Relaxed structures from a DFT study of interstitial Fe in Ga2O3 (C2/m)

They can include metastable forms and reference structures, such as a clean host or a free molecule. Learned potentials proposed many of the starting structures, and made any amorphous part.

A periodic cell (FeGa32O48, charge +5, net moment 3 μB), relaxed in HSE06:
81
Lattice="7.5168 1.5199 -5.6385 -6.1282 7.5993 -0.0024 4.7396 7.5993 5.6432" pbc="T T T"
O 3.409 6.086 -5.275
Ga 5.348 3.064 -4.675
Ga 5.301 6.056 -4.561
O 7.255 3.06 -4.347
O 1.1 7.577 -4.287
Ga 8.131 4.627 -3.975
Ga 2.041 6.043 -4.008
Ga 2.004 9.113 -3.925
O 5.056 1.513 -3.571
O 5.031 4.503 -3.406
O 4.972 7.581 -3.424
Ga 4.04 1.507 -2.161
O 2.67 2.866 -2.163
O 2.54 6.028 -2.237
O 8.592 7.658 -2.25
O 2.589 9.115 -2.193
O 2.521 12.18 -2.235
Ga 5.489 7.535 -1.681
Ga 5.488 10.647 -1.734
Ga 5.444 4.459 -1.625
Ga -0.684 6.163 -1.635
O 0.303 4.587 -1.435
O 6.391 12.183 -1.37
O 6.408 6.001 -1.335
O 0.29 7.757 -1.257
O 6.366 9.101 -1.311
O 0.287 10.46 -1.255
Ga 2.263 7.547 -1.158
Ga 8.32 6.105 -1.094
Ga 2.271 10.686 -1.132
Ga 2.194 4.582 -1.014
Ga 8.272 9.097 -0.979
Ga 1.779 1.519 -0.81
O -2.065 6.131 -0.372
O 4.108 7.604 -0.364
O 10.191 9.1 -0.403
O 4.112 10.606 -0.375
O 4.083 13.676 -0.383
O 4.064 4.518 -0.35
O -1.803 9.12 -0.335
Fe -0.011 9.12 -0.013
O 1.996 3.036 0.346
O 2.04 6.12 0.332
O 8.171 7.554 0.341
O 1.782 9.12 0.312
O -4.136 7.634 0.355
O 8.168 10.66 0.393
O 2.041 12.112 0.352
Ga 4.318 9.122 0.795
Ga 3.909 6.058 0.996
Ga 3.882 12.208 1.018
Ga 3.962 15.166 0.973
Ga -2.293 7.555 1.11
Ga -2.285 10.693 1.136
O -0.307 7.782 1.235
O -0.311 10.482 1.237
O -0.304 4.641 1.317
O 5.798 6.052 1.416
O 5.773 12.098 1.434
O 5.977 9.076 1.471
Ga 0.661 6.183 1.608
Ga 0.66 12.077 1.615
Ga 6.886 7.493 1.656
Ga 6.866 10.663 1.674
O 3.427 7.774 2.144
Ga 2.055 9.134 2.141
O 3.564 4.611 2.219
O -2.612 9.126 2.171
O 3.423 10.488 2.164
O 3.591 13.705 2.228
O 1.123 12.136 3.395
O 1.287 15.351 3.457
O 1.049 9.129 3.558
Ga 3.972 7.577 3.95
Ga 3.953 10.747 3.968
Ga -2.066 12.198 3.987
O 4.862 9.163 4.151
O -1.06 13.743 4.188
Ga 0.832 13.634 4.605
Ga 0.753 10.676 4.652
O 2.672 10.687 5.285

A periodic cell (FeGa32O48, charge +4, net moment 2 μB), relaxed in HSE06:
81
Lattice="7.5168 1.5199 -5.6385 -6.1282 7.5993 -0.0024 4.7396 7.5993 5.6432" pbc="T T T"
O 3.405 6.084 -5.273
Ga 5.349 3.068 -4.669
Ga 5.306 6.064 -4.566
O 7.258 3.061 -4.345
O 1.104 7.58 -4.295
Ga 8.147 4.626 -3.97
Ga 2.042 6.044 -3.999
Ga 2.019 9.114 -3.931
O 5.041 1.513 -3.577
O 5.029 4.511 -3.411
O 4.973 7.587 -3.434
O 2.676 2.863 -2.167
O 2.533 6.036 -2.23
O 8.594 7.651 -2.244
O 2.602 9.113 -2.206
O 2.522 12.175 -2.226
Ga 4.074 1.502 -2.13
Ga 5.474 7.536 -1.686
Ga 5.474 10.646 -1.728
Ga 5.459 4.448 -1.626
Ga -0.666 6.171 -1.634
O 0.306 4.58 -1.437
O 6.387 12.181 -1.362
O 6.406 6.007 -1.341
O 0.286 7.74 -1.264
O 6.364 9.1 -1.313
O 0.287 10.476 -1.265
Ga 8.315 6.098 -1.089
Ga 2.225 7.565 -1.147
Ga 2.235 10.668 -1.125
Ga 2.197 4.585 -1.007
Ga 8.271 9.093 -0.983
Ga 1.805 1.524 -0.808
O 4.067 4.528 -0.36
O -2.063 6.114 -0.379
O 4.105 7.597 -0.366
O 10.195 9.102 -0.402
O 4.107 10.613 -0.37
O 4.087 13.679 -0.385
O -1.847 9.123 -0.314
Fe -0.009 9.12 -0.013
O 1.999 3.042 0.347
O 2.039 6.107 0.341
O -4.132 7.628 0.349
O 8.169 7.557 0.343
O 1.829 9.117 0.29
O 8.164 10.659 0.393
O 2.039 12.131 0.359
Ga 4.287 9.117 0.793
Ga 3.905 6.053 0.989
Ga 3.877 12.202 1.018
Ga 3.964 15.164 0.974
Ga -2.255 7.573 1.102
Ga -2.245 10.674 1.124
O -0.304 7.767 1.244
O -0.304 10.498 1.244
O -0.301 4.636 1.323
O 5.796 6.059 1.417
O 5.776 12.096 1.435
O 5.959 9.077 1.463
Ga 0.648 6.193 1.61
Ga 0.644 12.07 1.615
Ga 6.882 7.5 1.657
Ga 6.864 10.655 1.679
O 3.419 7.777 2.148
Ga 2.016 9.138 2.109
O 3.572 4.602 2.212
O -2.623 9.127 2.183
O 3.414 10.492 2.171
O 3.602 13.701 2.225
O 1.112 12.14 3.399
O 1.293 15.348 3.45
O 1.065 9.129 3.567
Ga 3.971 7.584 3.944
Ga 3.955 10.741 3.966
Ga -2.067 12.197 3.978
O 4.877 9.163 4.158
O -1.064 13.745 4.186
Ga 0.836 13.641 4.605
Ga 0.75 10.678 4.652
O 2.673 10.686 5.285

A periodic cell (FeGa32O48, charge +3, net moment 5 μB), relaxed in HSE06:
81
Lattice="7.5168 1.5199 -5.6385 -6.1282 7.5993 -0.0024 4.7396 7.5993 5.6432" pbc="T T T"
O 3.411 6.103 -5.213
Ga 5.357 3.026 -4.621
Ga 5.356 6.128 -4.622
O 7.247 3.033 -4.265
O 1.057 7.614 -4.259
Ga 1.99 6.088 -4.033
Ga 2.086 9.111 -3.987
Ga 8.153 4.563 -3.903
O 5.068 4.581 -3.48
O 4.956 1.561 -3.418
O 5.029 7.603 -3.42
O 2.562 3.203 -2.231
Ga 3.877 4.562 -2.201
O 2.557 5.918 -2.218
O 8.751 7.68 -2.24
O 2.631 9.029 -2.242
O 2.621 12.169 -2.189
Ga -0.853 6.155 -1.729
Ga -0.647 9.139 -1.663
Ga 5.476 10.66 -1.668
Ga 5.479 7.596 -1.647
O 0.073 4.581 -1.495
O 6.539 6.112 -1.407
O 0.304 7.566 -1.433
O 6.439 9.137 -1.368
O 0.424 10.604 -1.399
O 6.441 12.197 -1.4
Ga 8.444 6.179 -1.121
Ga 8.347 9.173 -1.063
Ga 2.334 10.558 -1.141
Ga 2.207 1.522 -1.037
Ga 2.203 7.597 -1.027
Ga 1.706 4.566 -0.762
Fe 6.162 4.56 -0.47
O 4.231 4.565 -0.379
O 4.106 7.525 -0.365
O -2.034 9.211 -0.383
O 10.238 9.159 -0.365
O 4.115 10.643 -0.374
O 4.104 13.688 -0.374
O -2.052 6.155 -0.32
O 2.003 6.077 0.348
O 8.184 7.653 0.328
O 2.068 9.083 0.327
O 1.943 12.171 0.349
O 1.992 3.074 0.362
O -4.087 7.646 0.363
O 8.149 10.663 0.384
Ga 3.92 9.111 1.036
Ga 3.908 12.172 1
Ga 3.893 15.248 1.043
Ga 3.931 6.117 1.089
Ga -2.187 7.623 1.074
Ga -2.212 10.639 1.07
O -0.232 4.598 1.287
O 5.931 5.992 1.308
O -0.278 7.691 1.347
O -0.2 10.781 1.298
O 5.816 9.086 1.387
O 5.782 12.153 1.354
Ga 6.866 7.59 1.642
Ga 0.742 9.191 1.647
Ga 6.745 10.619 1.592
Ga 0.65 6.162 1.683
Ga 0.897 12.186 1.925
O 3.474 10.648 2.138
O 3.464 13.695 2.14
O 3.601 4.58 2.168
O 3.603 7.604 2.208
O -2.524 9.154 2.198
O 1.162 9.191 3.432
O 1.155 15.222 3.432
O 1.289 12.197 3.627
Ga 3.889 10.604 3.915
Ga 4.076 7.633 3.986
Ga -2.076 12.184 3.956
O 5.047 9.191 4.216
O -1.079 13.697 4.246
Ga 0.796 10.644 4.696
Ga 0.792 13.741 4.685
O 2.693 10.632 5.319

A periodic cell (FeGa32O48, charge +2, net moment 4 μB), relaxed in HSE06:
81
Lattice="7.5168 1.5199 -5.6385 -6.1282 7.5993 -0.0024 4.7396 7.5993 5.6432" pbc="T T T"
O 3.415 6.099 -5.32
Ga 5.308 3.032 -4.663
Ga 5.259 6.094 -4.602
O 7.176 3.015 -4.287
O 1.061 7.567 -4.275
Ga 8.143 4.539 -3.991
Ga 2.086 6.057 -4.015
Ga 2.026 9.089 -4.014
O 4.853 1.519 -3.535
O 4.837 4.536 -3.501
O 4.945 7.617 -3.448
O 8.713 7.51 -2.252
O 2.515 6.082 -2.226
O 2.514 9.223 -2.204
Fe 4.077 10.628 -2.203
O 2.512 12.032 -2.189
O 2.636 3.063 -2.019
Ga -0.822 9.079 -1.769
Ga 5.292 4.613 -1.729
Ga -0.691 6.092 -1.676
Ga 5.433 7.629 -1.678
O 0.09 10.647 -1.48
O 0.284 4.564 -1.389
O 6.393 6.061 -1.439
O 0.284 7.636 -1.447
O 6.488 9.105 -1.39
O 6.468 12.122 -1.384
Ga 8.405 9.037 -1.158
Ga 8.304 6.048 -1.052
Ga 2.189 7.605 -1.065
Ga 2.169 1.493 -0.966
Ga 2.16 4.609 -0.967
Ga 1.809 10.627 -0.886
O -2.051 6.079 -0.398
O 4.069 7.665 -0.38
O -2.067 9.074 -0.433
O 10.209 9.117 -0.397
Ga 6.073 10.606 -0.412
O 4.081 13.605 -0.369
O 4.062 4.615 -0.344
O 4.184 10.632 -0.242
O 8.167 7.554 0.311
O 8.021 10.635 0.314
O 1.985 12.134 0.338
O 2.003 3.047 0.408
O 2.027 6.105 0.35
O -4.133 7.585 0.353
O 1.965 9.15 0.354
Ga -2.167 7.561 0.957
Ga -2.176 10.671 0.967
Ga 3.903 15.168 1.001
Ga 3.923 6.093 1.054
Ga 3.847 9.13 1.088
Ga 3.878 12.154 1.091
O 5.828 6.148 1.329
O -0.276 7.552 1.322
O 5.914 9.267 1.298
O -0.268 10.673 1.279
O 5.907 12.048 1.317
O -0.345 4.533 1.365
Ga 0.678 6.037 1.632
Ga 6.833 7.657 1.62
Ga 0.586 9.111 1.691
Ga 0.637 12.214 1.65
Ga 7.04 10.663 1.92
O -2.382 9.114 1.998
O 3.611 4.549 2.196
O 3.596 7.62 2.194
O 3.542 10.646 2.229
O 3.582 13.666 2.19
O 1.184 9.107 3.416
O 1.167 12.201 3.39
O 1.101 15.23 3.405
Ga 4.069 7.588 3.967
Ga 4.038 10.641 3.99
Ga -2.083 12.101 3.97
O 5.029 9.127 4.25
O -1.121 13.648 4.256
Ga 0.866 10.691 4.502
Ga 0.786 13.697 4.562
O 2.676 10.616 5.267

A periodic cell (FeGa32O48, charge +1, net moment 3 μB), relaxed in HSE06 with forces of up to 0.14 eV/Å left:
81
Lattice="7.5168 1.5199 -5.6385 -6.1282 7.5993 -0.0024 4.7396 7.5993 5.6432" pbc="T T T"
O 3.426 6.105 -5.284
Ga 5.256 3.039 -4.613
Ga 5.291 6.094 -4.601
O 7.142 3.032 -4.325
O 1.065 7.567 -4.294
Ga 1.992 9.104 -4.062
Ga 2.087 6.07 -3.991
O 4.927 1.501 -3.478
O 4.925 4.575 -3.462
O 4.964 7.637 -3.449
Fe 3.661 10.623 -2.795
O 2.566 3.046 -2.194
O 2.541 6.094 -2.215
O 8.701 7.567 -2.211
O 2.419 9.168 -2.209
O 2.424 12.096 -2.208
Ga 5.395 4.583 -1.704
Ga -0.691 6.068 -1.69
Ga 5.416 7.604 -1.673
Ga -0.737 9.094 -1.722
Ga 5.592 10.641 -1.454
O 0.29 4.553 -1.379
O 6.404 6.081 -1.395
O 0.282 7.599 -1.408
O 0.198 10.637 -1.397
O 6.468 9.073 -1.339
O 6.463 12.21 -1.339
Ga 2.193 1.52 -1.054
Ga 2.193 4.569 -1.06
Ga 8.365 9.094 -1.053
Ga 8.307 6.082 -1.038
Ga 2.178 7.587 -1.036
Ga 1.987 10.637 -0.825
O 4.086 4.585 -0.379
O -2.033 6.075 -0.39
O 4.066 7.63 -0.382
O -2.04 9.109 -0.396
O 10.212 9.104 -0.38
O 4.07 13.643 -0.386
O 4.061 10.636 -0.309
O 2.045 6.07 0.346
O 2.043 3.035 0.364
O -4.092 7.604 0.359
O 8.157 7.577 0.352
O 1.996 9.111 0.381
O 8.144 10.639 0.357
O 2.005 12.177 0.374
Ga -2.123 7.55 0.945
Ga -2.123 10.69 0.939
Ga 3.922 6.093 1.04
Ga 3.903 15.177 1.021
Ga 3.916 9.124 1.065
Ga 3.928 12.151 1.059
O -0.244 7.559 1.326
O -0.233 10.675 1.308
O -0.317 4.574 1.362
O 5.823 6.105 1.367
O 5.831 9.134 1.376
O 5.838 12.15 1.378
Ga 0.608 3.034 1.58
Ga 0.73 6.054 1.66
Ga 6.823 7.619 1.658
Ga 0.644 9.111 1.695
Ga 6.834 10.64 1.686
Ga 0.684 12.204 1.699
O -2.177 9.125 2.143
O 3.598 4.537 2.181
O 3.557 7.603 2.193
O 3.547 10.64 2.217
O 3.566 13.666 2.188
O 1.131 9.118 3.446
O 1.172 12.18 3.448
O 1.155 15.204 3.43
Ga 4.037 7.604 3.961
Ga 4.033 10.637 3.977
Ga -2.102 12.166 3.962
O 5.026 9.12 4.258
O -1.112 13.683 4.252
Ga 0.842 10.658 4.599
Ga 0.795 13.691 4.588
O 2.694 10.649 5.274

A periodic cell (FeGa32O48, net moment 4 μB), relaxed in HSE06:
81
Lattice="7.5168 1.5199 -5.6385 -6.1282 7.5993 -0.0024 4.7396 7.5993 5.6432" pbc="T T T"
O 3.425 6.105 -5.285
Ga 5.253 3.038 -4.611
Ga 5.288 6.094 -4.599
O 7.137 3.031 -4.326
O 1.065 7.571 -4.296
Ga 2 9.107 -4.057
Ga 2.088 6.072 -3.99
O 4.928 1.5 -3.476
O 4.927 4.573 -3.461
O 4.964 7.635 -3.45
Fe 3.655 10.637 -2.788
O 2.568 3.042 -2.2
O 2.543 6.089 -2.216
O 8.702 7.568 -2.213
O 2.421 9.159 -2.204
O 2.417 12.109 -2.203
Ga 5.395 4.587 -1.702
Ga -0.695 6.066 -1.688
Ga 5.409 7.609 -1.673
Ga -0.737 9.091 -1.719
Ga 5.588 10.641 -1.463
O 0.291 4.551 -1.38
O 6.403 6.087 -1.393
O 0.282 7.596 -1.407
O 0.196 10.637 -1.395
O 6.472 9.074 -1.337
O 6.469 12.209 -1.338
Ga 2.195 1.52 -1.058
Ga 2.196 4.565 -1.064
Ga 8.369 9.094 -1.056
Ga 8.309 6.085 -1.039
Ga 2.181 7.584 -1.038
Ga 1.985 10.636 -0.822
O 4.088 4.584 -0.378
O -2.032 6.076 -0.386
O 4.068 7.629 -0.373
O -2.038 9.11 -0.393
O 10.212 9.103 -0.378
O 4.072 13.644 -0.38
O 4.063 10.637 -0.301
O 2.046 6.069 0.341
O -4.092 7.603 0.35
O 2.043 3.037 0.352
O 8.158 7.577 0.35
O 1.993 9.112 0.381
O 8.145 10.639 0.352
O 2.004 12.176 0.374
Ga -2.126 7.55 0.946
Ga -2.125 10.692 0.941
Ga 3.92 6.091 1.041
Ga 3.902 15.176 1.024
Ga 3.912 9.124 1.067
Ga 3.925 12.151 1.059
O -0.244 7.556 1.325
O -0.235 10.676 1.311
O -0.32 4.571 1.357
O 5.821 6.106 1.369
O 5.829 9.134 1.375
O 5.836 12.151 1.377
Ga 0.614 3.031 1.58
Ga 0.731 6.05 1.657
Ga 6.824 7.619 1.655
Ga 0.643 9.111 1.694
Ga 6.834 10.641 1.683
Ga 0.686 12.205 1.698
O -2.179 9.124 2.136
O 3.598 4.539 2.183
O 3.556 7.602 2.194
O 3.548 10.64 2.218
O 3.566 13.665 2.189
O 1.13 9.12 3.447
O 1.174 12.182 3.446
O 1.155 15.204 3.427
Ga 4.035 7.601 3.963
Ga 4.032 10.635 3.978
Ga -2.105 12.163 3.964
O 5.028 9.119 4.256
O -1.11 13.681 4.25
Ga 0.846 10.662 4.598
Ga 0.797 13.692 4.587
O 2.694 10.65 5.275

A periodic cell (FeGa32O48, net moment 2 μB), relaxed in HSE06 with forces of up to 0.17 eV/Å left:
81
Lattice="7.5168 1.5199 -5.6385 -6.1282 7.5993 -0.0024 4.7396 7.5993 5.6432" pbc="T T T"
O 3.423 6.102 -5.286
Ga 5.256 3.04 -4.608
Ga 5.289 6.094 -4.6
O 7.143 3.031 -4.327
O 1.065 7.568 -4.303
Ga 2.003 9.104 -4.061
Ga 2.089 6.074 -3.988
O 4.929 1.499 -3.476
O 4.925 4.575 -3.459
O 4.958 7.636 -3.449
Fe 3.627 10.645 -2.762
O 2.574 3.041 -2.207
O 2.545 6.086 -2.213
O 8.701 7.576 -2.212
O 2.413 9.14 -2.206
O 2.403 12.13 -2.204
Ga 5.401 4.586 -1.702
Ga -0.696 6.062 -1.688
Ga 5.408 7.607 -1.673
Ga -0.729 9.09 -1.72
Ga 5.595 10.643 -1.48
O 0.294 4.549 -1.385
O 6.401 6.089 -1.388
O 0.281 7.59 -1.404
O 0.2 10.636 -1.393
O 6.468 9.073 -1.339
O 6.465 12.213 -1.34
Ga 2.204 1.52 -1.067
Ga 2.2 4.56 -1.066
Ga 8.367 9.099 -1.057
Ga 8.306 6.092 -1.039
Ga 2.179 7.58 -1.035
Ga 1.99 10.635 -0.817
O 4.092 4.584 -0.376
O -2.032 6.073 -0.385
O 4.067 7.629 -0.376
O -2.034 9.108 -0.395
O 10.214 9.103 -0.377
O 4.071 13.646 -0.385
O 4.074 10.638 -0.308
O 2.047 3.039 0.346
O 2.042 6.071 0.344
O -4.088 7.603 0.346
O 8.156 7.578 0.347
O 1.996 9.11 0.387
O 8.147 10.639 0.351
O 2.004 12.178 0.379
Ga -2.131 10.683 0.945
Ga 3.919 6.091 1.039
Ga -2.132 7.555 0.953
Ga 3.905 15.177 1.021
Ga 3.916 9.124 1.066
Ga 3.928 12.149 1.058
O -0.25 7.56 1.329
O -0.24 10.673 1.316
O -0.322 4.575 1.352
O 5.82 6.104 1.369
O 5.83 9.131 1.379
O 5.836 12.153 1.381
Ga 0.616 3.037 1.574
Ga 0.726 6.052 1.659
Ga 6.825 7.616 1.655
Ga 0.644 9.109 1.695
Ga 6.832 10.641 1.675
Ga 0.683 12.202 1.701
O -2.191 9.122 2.149
O 3.59 4.535 2.18
O 3.558 7.602 2.194
O 3.548 10.639 2.218
O 3.568 13.664 2.187
O 1.135 9.121 3.446
O 1.174 12.181 3.449
O 1.163 15.201 3.424
Ga 4.037 7.604 3.963
Ga 4.033 10.634 3.98
Ga -2.105 12.166 3.961
O -1.109 13.683 4.245
O 5.034 9.119 4.255
Ga 0.845 10.66 4.599
Ga 0.798 13.692 4.59
O 2.695 10.648 5.277

A periodic cell (FeGa32O48, charge +4, net moment 4 μB), relaxed in HSE06:
81
Lattice="7.5168 1.5199 -5.6385 -6.1282 7.5993 -0.0024 4.7396 7.5993 5.6432" pbc="T T T"
O 3.42 6.078 -5.265
Ga 5.35 3.066 -4.658
Ga 5.308 6.064 -4.559
O 7.251 3.061 -4.31
O 1.1 7.575 -4.276
Ga 2.057 6.049 -3.99
Ga 8.134 4.628 -3.948
Ga 2.006 9.11 -3.907
O 5.044 1.512 -3.563
O 5.036 4.512 -3.397
O 4.983 7.588 -3.429
O 2.666 2.886 -2.183
O 2.545 6.046 -2.22
O 8.602 7.649 -2.241
O 2.609 9.114 -2.189
O 2.526 12.171 -2.21
Ga 4.034 1.507 -2.147
Ga 5.505 7.532 -1.688
Ga 5.505 10.65 -1.733
Ga 5.462 4.452 -1.615
Ga -0.664 6.17 -1.629
O 0.319 4.595 -1.419
O 6.411 12.185 -1.364
O 6.425 5.999 -1.335
O 0.299 7.743 -1.251
O 6.387 9.1 -1.325
O 0.296 10.47 -1.249
Ga 8.331 6.097 -1.079
Ga 2.264 7.566 -1.119
Ga 2.278 10.667 -1.097
Ga 2.207 4.589 -1.01
Ga 8.291 9.095 -0.981
Ga 1.867 1.525 -0.753
O 4.07 4.524 -0.352
O -2.059 6.119 -0.376
O 4.144 7.571 -0.368
O 10.21 9.104 -0.392
O 4.15 10.642 -0.375
O 4.092 13.68 -0.374
O -2.018 9.121 -0.32
Fe -0.005 9.121 0.002
O 8.173 7.559 0.347
O 2.005 9.121 0.321
O 1.979 3.073 0.371
O 2.051 6.122 0.354
O -4.155 7.598 0.375
O 8.17 10.656 0.394
O 2.053 12.118 0.376
Ga 4.266 9.117 0.753
Ga 3.916 6.054 1.012
Ga 3.893 12.201 1.04
Ga 3.964 15.163 0.985
Ga -2.287 7.573 1.098
Ga -2.274 10.677 1.121
O -0.308 7.77 1.248
O -0.312 10.5 1.25
O -0.303 4.642 1.337
O 5.805 6.047 1.421
O 5.942 9.079 1.443
O 5.786 12.111 1.439
Ga 0.657 6.19 1.617
Ga 6.868 7.506 1.649
Ga 0.657 12.07 1.628
Ga 6.851 10.653 1.667
Ga 2.097 9.134 2.149
O 3.575 4.598 2.223
O 3.463 7.756 2.185
O -2.619 9.128 2.189
O 3.458 10.505 2.206
O 3.604 13.704 2.236
O 1.131 12.135 3.406
O 1.282 15.334 3.437
O 1.077 9.128 3.559
Ga 4.017 7.588 3.979
Ga 4 10.733 3.998
Ga -2.062 12.191 3.99
O 4.927 9.161 4.205
O -1.05 13.728 4.203
Ga 0.842 13.637 4.603
Ga 0.771 10.675 4.656
O 2.691 10.679 5.296

A periodic cell (FeGa32O48, charge +5, net moment 3 μB), relaxed in DD-RSH-CAM with forces of up to 0.16 eV/Å left:
81
Lattice="7.5168 1.5199 -5.6385 -6.1282 7.5993 -0.0024 4.7396 7.5993 5.6432" pbc="T T T"
O 3.402 6.081 -5.273
Ga 5.321 3.063 -4.665
Ga 5.29 6.063 -4.581
O 7.21 3.04 -4.323
O 1.073 7.567 -4.281
Ga 2.048 6.06 -3.995
Ga 8.091 4.579 -3.946
Ga 1.951 9.099 -3.906
O 5.022 1.515 -3.547
O 4.974 7.59 -3.45
O 5.028 4.522 -3.425
Ga 3.989 1.515 -2.151
O 2.627 2.871 -2.186
O 2.533 6.031 -2.228
O 8.608 7.635 -2.219
O 2.515 9.117 -2.183
O 2.526 12.184 -2.225
Ga 5.489 7.551 -1.71
Ga 5.5 10.655 -1.729
Ga 5.445 4.515 -1.647
Ga -0.687 6.109 -1.647
O 0.306 4.554 -1.431
O 6.418 6.038 -1.351
O 6.387 9.104 -1.363
O 6.412 12.189 -1.409
O 0.323 7.569 -1.158
O 0.322 10.652 -1.158
Ga 8.324 6.098 -1.066
Ga 2.262 7.541 -1.126
Ga 2.265 10.696 -1.102
Ga 2.189 4.582 -1.035
Ga 8.28 9.102 -0.987
Ga 1.799 1.515 -0.796
O 4.052 4.511 -0.367
O -2.093 6.128 -0.385
O 4.127 7.585 -0.387
O 10.179 9.108 -0.401
O 4.135 10.637 -0.402
O 4.089 13.687 -0.385
O -1.947 9.117 -0.327
Fe 0.028 9.115 -0.108
O 1.958 9.121 0.331
O 1.946 3.028 0.363
O 2.082 6.072 0.36
O -4.196 7.621 0.373
O 8.167 7.575 0.354
O 8.16 10.659 0.375
O 2.084 12.157 0.376
Ga 4.259 9.123 0.733
Ga 3.937 6.051 0.991
Ga 3.921 12.217 1.013
Ga 3.941 15.165 0.984
Ga -2.383 7.551 1.053
Ga -2.375 10.694 1.072
O -0.291 7.603 1.249
O -0.295 10.656 1.248
O -0.312 4.596 1.323
O 5.815 6.101 1.415
O 5.934 9.117 1.406
O 5.793 12.123 1.414
Ga 0.758 6.027 1.65
Ga 6.854 7.569 1.641
Ga 6.845 10.674 1.653
Ga 0.758 12.226 1.656
O -2.476 9.125 2.143
O 3.59 4.596 2.201
O 3.471 7.753 2.17
Ga 2.136 9.123 2.153
O 3.462 10.495 2.179
O 3.595 13.691 2.222
O 1.123 12.152 3.424
O 1.237 15.366 3.447
O 1.03 9.126 3.5
Ga 3.986 7.565 3.974
Ga 3.974 10.715 3.982
Ga -2.077 12.187 3.976
O 4.871 9.141 4.195
O -1.072 13.721 4.197
Ga 0.76 10.668 4.649
Ga 0.803 13.63 4.618
O 2.659 10.673 5.268

A periodic cell (FeGa32O48, charge +3, net moment 5 μB), relaxed in DD-RSH-CAM with forces of up to 0.10 eV/Å left:
81
Lattice="7.5168 1.5199 -5.6385 -6.1282 7.5993 -0.0024 4.7396 7.5993 5.6432" pbc="T T T"
O 3.412 6.105 -5.207
Ga 5.355 3.024 -4.628
Ga 5.352 6.13 -4.626
O 7.246 3.037 -4.272
O 1.064 7.612 -4.267
Ga 1.99 6.088 -4.034
Ga 2.078 9.113 -3.991
Ga 8.147 4.564 -3.905
O 5.045 4.579 -3.493
O 4.996 1.56 -3.423
O 5.066 7.606 -3.424
O 2.554 3.213 -2.233
Ga 3.868 4.561 -2.206
O 2.55 5.906 -2.217
O 8.713 7.682 -2.24
O 2.595 9.028 -2.241
O 2.582 12.167 -2.185
Ga -0.843 6.152 -1.724
Ga -0.637 9.142 -1.662
Ga 5.48 10.66 -1.668
Ga 5.489 7.592 -1.645
O 0.073 4.58 -1.472
O 6.541 6.12 -1.381
O 0.302 7.564 -1.426
O 6.43 9.138 -1.361
O 0.428 10.594 -1.373
O 6.43 12.198 -1.387
Ga 8.437 6.184 -1.12
Ga 8.339 9.173 -1.061
Ga 2.326 10.551 -1.137
Ga 2.205 1.52 -1.035
Ga 2.202 7.597 -1.021
Ga 1.712 4.566 -0.76
O 4.237 4.563 -0.395
Fe 6.166 4.559 -0.449
O 4.101 7.524 -0.373
O -2.04 9.21 -0.393
O 10.231 9.162 -0.378
O 4.105 10.644 -0.386
O 4.094 13.688 -0.388
O -2.061 6.154 -0.332
O 8.194 7.656 0.339
O 2.08 9.078 0.341
O 1.995 3.078 0.364
O 2.005 6.071 0.352
O -4.082 7.646 0.371
O 8.151 10.664 0.386
O 1.939 12.171 0.364
Ga 3.928 9.112 1.034
Ga 3.912 12.173 0.994
Ga 3.9 15.249 1.039
Ga 3.934 6.116 1.079
Ga -2.18 7.62 1.067
Ga -2.209 10.639 1.061
O -0.236 4.593 1.286
O 5.941 5.983 1.298
O -0.271 7.689 1.335
O -0.189 10.789 1.288
O 5.786 12.155 1.35
O 5.824 9.091 1.379
Ga 6.86 7.59 1.636
Ga 0.735 9.19 1.642
Ga 6.745 10.624 1.589
Ga 0.642 6.156 1.677
Ga 0.893 12.186 1.938
O 3.515 10.65 2.141
O 3.507 13.694 2.141
O 3.637 4.58 2.162
O 3.644 7.6 2.202
O -2.483 9.156 2.19
O 1.124 9.193 3.432
O 1.117 15.222 3.43
O 1.249 12.198 3.637
Ga 3.897 10.608 3.922
Ga 4.081 7.634 3.986
Ga -2.072 12.185 3.957
O 5.044 9.193 4.224
O -1.089 13.699 4.258
Ga 0.787 10.643 4.7
Ga 0.785 13.745 4.69
O 2.684 10.632 5.31
